Computed values

tetragonal BeB₂S₄ (I4̄, #82) / r²SCAN+rVV10 / total magnetic moment per atom: 0.00 Bohr magnetons per atom
Mn3Ta2O8 (I41/a) / r²SCAN+U / total magnetic moment per atom: 0.00 Bohr magnetons per atom
monoclinic MgCd₂Te₃ (Cc, #9) / r²SCAN+rVV10 / total magnetic moment per atom: 0.00 Bohr magnetons per atom
TaVO5 (P21/c) / r²SCAN+U+rVV10 / total magnetic moment per atom: 0.00 Bohr magnetons per atom
orthorhombic CaRu₂H₆ (Pnma, #62) / HSE06 / total magnetic moment per atom: 0.00 Bohr magnetons per atom
orthorhombic Tl₂GeTa₂O₄(BO₄)(AsO₄) (P2₁2₁2₁, #19) / r²SCAN / total magnetic moment per atom: 0.00 Bohr magnetons per atom
rhombohedral Y₄GaS₃ (R3̄m, #166) / PBEsol / total magnetic moment per atom: 0.00 Bohr magnetons per atom
monoclinic K₆MnZrTiO₄F₈ (C2/m, #12) / r²SCAN+rVV10 / total magnetic moment per atom: 0.00 Bohr magnetons per atom
monoclinic Li₃CoTa₂O₈ (C2/m, #12) / r²SCAN+rVV10 / total magnetic moment per atom: 0.00 Bohr magnetons per atom
monoclinic Ba₃Y₂Cu₂PtO₁₀ (C2/m, #12) / r²SCAN+U / total magnetic moment per atom: 0.00 Bohr magnetons per atom
monoclinic rubidium disilicate (Rb₂Si₂O₅) (C2/c, #15) / r²SCAN / total magnetic moment per atom: 0.00 Bohr magnetons per atom
orthorhombic Sr₂Ti₃O₈ (Cmm2, #35) / r²SCAN / total magnetic moment per atom: 0.00 Bohr magnetons per atom
ThTc2SiC (Cmcm) / r²SCAN / total magnetic moment per atom: 0.00 Bohr magnetons per atom
monoclinic Ir₂SnP₂Te (Pc, #7) / HSE06 / total magnetic moment per atom: 0.00 Bohr magnetons per atom
FeSi-type PtGa / r²SCAN / total magnetic moment per atom: 0.00 Bohr magnetons per atom
trigonal KAuBiBr (P3̄m1, #164) / optB86b-vdW / total magnetic moment per atom: 0.00 Bohr magnetons per atom
Y4Sb3Te5 (P-42m) / r²SCAN+rVV10 / total magnetic moment per atom: 0.00 Bohr magnetons per atom
orthorhombic PtCu₅Zn₃ (Imm2, #44) / r²SCAN / total magnetic moment per atom: 0.00 Bohr magnetons per atom
cubic W₃Mn (Fm3̄m, #225) / r²SCAN / total magnetic moment per atom: 0.45 Bohr magnetons per atom
BiCuSn3Se5 (P3m1) / HSE06 / total magnetic moment per atom: 0.00 Bohr magnetons per atom
monoclinic AlReO₄ (C2/m, #12) / r²SCAN / total magnetic moment per atom: 0.00 Bohr magnetons per atom
monoclinic Li₂BeSnTe₄ (Pm, #6) / r²SCAN+rVV10 / total magnetic moment per atom: 0.00 Bohr magnetons per atom
rhombohedral NaHf₃Pt₃CuSn₂Sb₂ (R3m, #160) / r²SCAN / total magnetic moment per atom: 0.00 Bohr magnetons per atom
Hf(CN2)2 (Fddd) / r²SCAN+rVV10 / total magnetic moment per atom: 0.00 Bohr magnetons per atom
Heusler Co2MnSi (Fm-3m) / r²SCAN / total magnetic moment per atom: 1.25 Bohr magnetons per atom; vs expt.: saturation moment per atom = 1.268 μB (L2_1 full Heusler, 4 K, neutron diffraction)
cubic Al₄SiC₂ (Fd3̄m, #227) / r²SCAN / total magnetic moment per atom: 0.00 Bohr magnetons per atom
orthorhombic BIT (Aea2, #41) / r²SCANh / total magnetic moment per atom: 0.00 Bohr magnetons per atom
CaMgO2 (R-3m) / r²SCAN / total magnetic moment per atom: 0.00 Bohr magnetons per atom
cubic LiHfS₂ (Fd3̄m, #227) / r²SCAN / total magnetic moment per atom: 0.00 Bohr magnetons per atom
trigonal RbNaNb₂Se₄ (P3̄m1, #164) / r²SCAN+rVV10 / total magnetic moment per atom: 0.00 Bohr magnetons per atom
monoclinic Sr₄PdPt₄Cd (C2/m, #12) / r²SCAN / total magnetic moment per atom: 0.00 Bohr magnetons per atom
hexagonal zirconium(II) fluoride (ZrF₂) (P6₃/mmc, #194) / r²SCAN+rVV10 / total magnetic moment per atom: 0.00 Bohr magnetons per atom